Simulation summary

Calculations on Ba$_2$TaRuO$_6$ (space group P4/mmm) with DFT-r2SCAN yield a density of states within about 0.2 eV of the Fermi level of 0.203 states/eV per atom, a spin polarisation near the Fermi level of -79.70 % and a largest spin moment on one atom of 0.802 μB.
Calculations on YAlB$_2$N$_4$ (space group P-6m2) with rev-vdW-DF2 yield a density of states within about 0.2 eV of the Fermi level of 0.253 states/eV per atom.
With DFT-PBEsol, we obtain for PtCu (space group P-6m2) (remark: doubtful) a density of states within about 0.2 eV of the Fermi level of 0.456 states/eV per atom.
Calculations on Eu2CdZn (space group P4/mmm) (at 1 GPa) with LDA (VWN) (remark: doubtful) yield a density of states within about 0.2 eV of the Fermi level of 1.274 states/eV per atom, a mean Fermi velocity of 2.314 10⁵ m/s and a spin polarisation near the Fermi level of 61.77 %.
Calculations on TaWSSe$_3$ (space group P3m1) (+1.5% biaxial strain in the (0001) plane) with r2SCAN+rVV10 yield a density of states within about 0.2 eV of the Fermi level of 0.413 states/eV per atom.
Calculations on an atomically thin sheet of ferrous chloride (FeCl$_2$) (on the lattice of FeBr2) with DFT-PBEsol yield a density of states within about 0.2 eV of the Fermi level of 1.006 states/eV per atom, a spin polarisation near the Fermi level of -100 % and a largest spin moment on one atom of 3.523 μB.
Calculations on Al5N3As2 (space group I-4m2) with revPBE (remark: doubtful) yield a density of states within about 0.2 eV of the Fermi level of 0.046 states/eV per atom.
With revPBE, we obtain for HfZrTiN3 (space group P3m1) (+1.5% biaxial strain in the (0001) plane) (remark: doubtful: the k-mesh, or the interpolation on it, may be too coarse) a density of states within about 0.2 eV of the Fermi level of 0.350 states/eV per atom.
Calculations on rutile VO2 (space group P42/mnm) with DFT-PBE yield a density of states within about 0.2 eV of the Fermi level of 0.514 states/eV per atom, a spin polarisation near the Fermi level of 96.51 % and a largest spin moment on one atom of 1.051 μB.
Calculations on PbHgSSe (space group Pmm2) (at 3 GPa) with SCAN yield a density of states within about 0.2 eV of the Fermi level of 0.203 states/eV per atom and a mean Fermi velocity of 8.144 10⁵ m/s.
With DFT-PBE, we obtain for TaN (space group P-6m2) (on the lattice of WN) a density of states within about 0.2 eV of the Fermi level of 0.031 states/eV per atom.
Calculations on Au$_2$AgPd (space group P-6m2) with DFT-PBE yield a density of states within about 0.2 eV of the Fermi level of 0.400 states/eV per atom and a mean Fermi velocity of 8.120 10⁵ m/s.
Calculations on manganese telluride (MnTe) (space group P6$_3$/mmc) with PW91 (remark: doubtful) yield a density of states within about 0.2 eV of the Fermi level of 0.283 states/eV per atom.
With DFT-r2SCAN, we obtain for dhcp aluminum a density of states within about 0.2 eV of the Fermi level of 0.361 states/eV per atom and a mean Fermi velocity of 13.51 10⁵ m/s.
Calculations on Ag3Sb (space group Pmm2) with WC yield a density of states within about 0.2 eV of the Fermi level of 0.291 states/eV per atom and a mean Fermi velocity of 9.335 10⁵ m/s.
With DFT (LDA), we obtain for an atomically thin sheet of Nb$_2$CS$_2$ (+2% uniaxial strain along a shortest lattice vector) a density of states within about 0.2 eV of the Fermi level of 0.283 states/eV per atom, an energy relative to the unstrained cell of 4.389 meV/atom and a uniaxial stress, positive in tension of 4.171 N/m.
With MS2, we obtain for MoTi2CN2 (space group P3m1, trigonal) a density of states within about 0.2 eV of the Fermi level of 0.426 states/eV per atom.
With DFT-r2SCAN, we obtain for W7Mo (space group P-4m2) (-0.8% uniaxial strain along [001]) a density of states within about 0.2 eV of the Fermi level of 0.300 states/eV per atom.
With PW91, we obtain for CdTi4P4S (space group I4/mmm) a density of states within about 0.2 eV of the Fermi level of 0.765 states/eV per atom.
With DFT-PBE, we obtain for T′-Nd2CuO4 (space group I4/mmm) a density of states within about 0.2 eV of the Fermi level of 1.427 states/eV per atom, a spin polarisation near the Fermi level of 94.28 % and a largest spin moment on one atom of 2.787 μB. As measured, it has an ordered moment of 1.3 μB (for Nd, 0.4 K, neutron diffraction).
Calculations on CuSnO$_2$ (space group P4mm) with rev-vdW-DF2 (remark: doubtful) yield a density of states within about 0.2 eV of the Fermi level of 0.362 states/eV per atom.
With r2SCAN+rVV10, we obtain for MnFe3Pt2Ni2 (space group Pmmm) a density of states within about 0.2 eV of the Fermi level of 0.461 states/eV per atom, a spin polarisation near the Fermi level of -46.69 % and a largest spin moment on one atom of 3.728 μB.
Calculations on Eu$_2$ZnAl$_3$ (space group R-3m) with SCAN (remark: doubtful) yield a density of states within about 0.2 eV of the Fermi level of 1.055 states/eV per atom and a spin polarisation near the Fermi level of 58.47 %.
Calculations on Ta$_2$Nb$_2$AsBi$_3$ (space group C2) (+2% biaxial strain in the (001) plane) with DFT-PBEsol yield a density of states within about 0.2 eV of the Fermi level of 0.296 states/eV per atom.
Calculations on Fe$_6$PtNi (space group P4/mmm) with WC yield a density of states within about 0.2 eV of the Fermi level of 1.019 states/eV per atom, a spin polarisation near the Fermi level of -53.82 % and a largest spin moment on one atom of 2.684 μB.
With DFT (LDA), we obtain for CsMn$_2$P$_2$ (space group I4/mmm) (-1.6% biaxial strain in the (001) plane) a density of states within about 0.2 eV of the Fermi level of 0.631 states/eV per atom, a spin polarisation near the Fermi level of -60.03 %, a largest spin moment on one atom of 1.921 μB, an energy relative to the unstrained cell of 4.170 meV/atom and a mean in-plane stress, positive in tension of -2.163 GPa. In the lab, unstrained CsMn2P2 (I4/mmm) shows an ordered moment of 2.94 μB (for Mn, 3.5 K, neutron powder diffraction).
With DFT-r2SCAN, we obtain for ScBr$_2$ (space group Fm-3m) a density of states within about 0.2 eV of the Fermi level of 2.006 states/eV per atom and a mean Fermi velocity of 1.152 10⁵ m/s.
Calculations on Fe$_3$Ni (space group Pm-3m) (on the lattice of Fe3Pt) with r2SCAN+rVV10 yield a density of states within about 0.2 eV of the Fermi level of 1.071 states/eV per atom, a mean Fermi velocity of 2.855 10⁵ m/s, a spin polarisation near the Fermi level of -70.51 % and a largest spin moment on one atom of 2.946 μB.
Calculations on ordered NiGe$_{0.5}$Si$_{0.5}$ (space group Pmn2$_1$) (+2% biaxial strain in the (010) plane, other dimensions held) with vdW-DF-C09 yield a density of states within about 0.2 eV of the Fermi level of 0.314 states/eV per atom, an energy relative to the unstrained cell of 11.21 meV/atom and a mean in-plane stress, positive in tension of 6.489 GPa.
With DFT-r2SCAN, we obtain for W$_2$MoHfSi$_5$ (space group Cm) a density of states within about 0.2 eV of the Fermi level of 0.048 states/eV per atom.
With DFT-PBE, we obtain for MnCrGa2 (space group Fm-3m) a density of states within about 0.2 eV of the Fermi level of 0.630 states/eV per atom, a mean Fermi velocity of 3.284 10⁵ m/s, a spin polarisation near the Fermi level of -57.42 % and a largest spin moment on one atom of 2.159 μB.
Calculations on AlB$_3$P$_4$ (space group Imm2) with DFT (LDA) (remark: doubtful) yield a density of states within about 0.2 eV of the Fermi level of 0.051 states/eV per atom.